crystal, symmetry, experiment, functional, remark, result
AgInSe2, P4/nmm, AgInSe2 (I-42d): volume 27.00 Å³/atom (diffraction), DFT-PBEsol, -, average volume per atom 22 A^3/atom
PbSi₄Ge₅, I-4m2, -, DFT-PBEsol, doubtful, density of states N(E) averaged over approximately EF ± 0.2 eV 0.082 states/eV per atom